Computed values

Crystal	Space group	Theory	Shear elastic modulus [GPa]	Young's modulus (Y) [GPa]	observed
TlFe2Te2	No. 65	DFT-r2SCAN	17	43	-
nickeline (NiAs)	No. 194	DFT-r2SCAN	58	153	-
rhombohedral Sb2Te3	-	r2SCAN+rVV10	20	50	shear modulus 18 GPa (polycrystal, 300 K, resonant ultrasound), Young's modulus 45 GPa (polycrystal, 300 K, resonant ultrasound)
SrCu2Al	No. 194	DFT-PBEsol	30	77	-
RbPrCdS3	No. 63	r2SCAN+rVV10	15	37	-
Fe3Ni2Pt6Sn2	No. 217	DFT-r2SCAN	56	154	-
Sb2Se2S	No. 186	r2SCAN+rVV10	21	52	-
BaSrCu4O4	No. 119	r2SCAN+U	26	70	-